Computed values

Mg<sub>2</sub>Rh (space group I4/mcm)
functional: GGA-PBEsol
bulk modulus K: 67 GPa

Ba<sub>2</sub>MgIn<sub>3</sub> (space group Cm), +1.5% biaxial strain in (001), no Poisson relaxation
functional: HSE06
calculated band gap: 0.00 eV

GdAlO<sub>3</sub> (space group R-3c)
functional: r²SCAN
atomic volume: 10.3 Å³/atom
expt.: GdAlO3 (Pnma): volume 10.38 Å³/atom (295 K, diffraction)

CsCuS (space group Cmcm)
functional: r²SCAN
remark: doubtful: two programs disagree under PBEsol
electron effective mass m*: 0.55 m_0

La<sub>6</sub>MnZnN<sub>2</sub> (space group I4/mmm), +2.4% biaxial strain parallel to (110)
functional: HSE06
remark: doubtful
E<sub>strained</sub> − E<sub>unstrained</sub>: 7.998 meV atom⁻¹
direction-averaged in-plane stress σ<sub>ip</sub> (positive for tension): 1.959 GPa

AlNbO<sub>4</sub> (space group Cmmm), constrained to the TiNbO<sub>4</sub> lattice
functional: r²SCAN
calculated E<sub>g</sub> (direct): 1.827 eV

Al2SnSi3O11 (space group P1)
functional: HSE06+D3(BJ)
atomic volume: 13.2 Å³/atom

ZrVSe<sub>2</sub>Te<sub>2</sub> (space group P3m1)
functional: r²SCAN+rVV10+SOC
magnetization M: 0.21 μB per atom